## α-uranyl oxide (P-3m1, No. 164)
r2SCAN meta-GGA results
average volume per atom: 12.8 Å3/atom
lab value: UO3 (Pm-3m): volume 18.06 Å³/atom (diffraction)

## Ti6PtTe (Pm-3, No. 200)
r2SCAN meta-GGA results
average volume per atom: 16.6 Å3/atom

## In2CrVO6 (R3, No. 146)
r²SCAN+U results
average volume per atom: 11.2 Å3/atom

## HgZrV2O8 (I-4, No. 82)
r2SCAN meta-GGA results
average volume per atom: 11.3 Å3/atom

## Y3Tc (Pnma, No. 62)
r2SCAN meta-GGA results
average volume per atom: 27.1 Å3/atom

## RhPb2 (I4/mmm, No. 139)
r2SCAN meta-GGA results
average volume per atom: 23.9 Å3/atom
lab value: RhPb2 (I4/mcm): volume 21.64 Å³/atom (diffraction)

## AuSn2 (I4/mcm, No. 140)
r2SCAN meta-GGA results
average volume per atom: 23.9 Å3/atom
lab value: AuSn2 (Pbca): volume 23.88 Å³/atom (diffraction)

## RbKGe2Cl6 (P21/c)
r²SCAN+rVV10 results
average volume per atom: 28.5 Å3/atom

## Ba2Si (Fm-3m)
HSE06 hybrid DFT results
average volume per atom: 42.6 Å3/atom

## NbCl2F2 (Immm, No. 71)
r²SCAN+D4 results
average volume per atom: 19.6 Å3/atom

## Li2ThF6 (Fm-3m)
HSE06 hybrid DFT results
average volume per atom: 10.6 Å3/atom

## BaIn2W2O8 (R-3m, No. 166)
r2SCAN meta-GGA results
average volume per atom: 20.2 Å3/atom

## ReSbO6 (R-3)
r2SCAN meta-GGA results
average volume per atom: 12.2 Å3/atom

## GaAlCl4 (I41/a)
r²SCAN+D4 results
average volume per atom: 26.4 Å3/atom

## Ir3Te4 (C2/m, No. 12)
r²SCAN+rVV10 results
average volume per atom: 22.1 Å3/atom

## B20 PdAl
r2SCAN meta-GGA results
average volume per atom: 14.4 Å3/atom

## Ga2SiAs2 (Imm2, No. 44)
r2SCAN meta-GGA results
average volume per atom: 22.2 Å3/atom

## NaAgSi (F-43m, No. 216)
r2SCAN meta-GGA results
average volume per atom: 20.7 Å3/atom

## Rb4Sr2Sb2O (I4/mmm, No. 139)
r²SCAN+rVV10 results
average volume per atom: 32.0 Å3/atom

## K2NaSbSe4 (I-42m, No. 121)
r²SCAN+rVV10 results
average volume per atom: 29.1 Å3/atom

## CrP3 (Pnma), no spin
r2SCAN meta-GGA results
average volume per atom: 14.4 Å3/atom

## HfI (P4/nmm)
rev-vdW-DF2 results
average volume per atom: 30.1 Å3/atom

## MgCd2As2 (P-3m1, No. 164)
r²SCAN+rVV10 results
average volume per atom: 22.0 Å3/atom

## Rb4Zr3Se14 (C2/c, No. 15)
r²SCAN+rVV10 results
average volume per atom: 29.9 Å3/atom
lab value: volume 29.84 Å³/atom (153 K, diffraction)

## AlTi4N3 (P6_3/mmc, No. 194)
DFT (PBEsol) results
average volume per atom: 11.1 Å3/atom
lab value: volume 11.33 Å³/atom (diffraction)

## Ti3C2 (Immm, No. 71)
DFT (PBEsol) results
average volume per atom: 11.8 Å3/atom

## YBrCl4 (P21/m)
r²SCAN+rVV10 results
average volume per atom: 25.5 Å3/atom

## lithium nitrate (R-3c, No. 167)
r²SCAN+rVV10 results
average volume per atom: 9.2 Å3/atom

## Lu2InH2 (I4/mmm, No. 139)
r2SCAN meta-GGA results
average volume per atom: 16.0 Å3/atom

## BaCuSn2 (Cmcm)
r2SCAN meta-GGA results
average volume per atom: 27.4 Å3/atom

## Ag2TeBr6 (C2/m, No. 12)
r²SCAN+rVV10 results
average volume per atom: 29.3 Å3/atom

## cubic dirubidium telluride
r²SCAN+rVV10 results
average volume per atom: 50.7 Å3/atom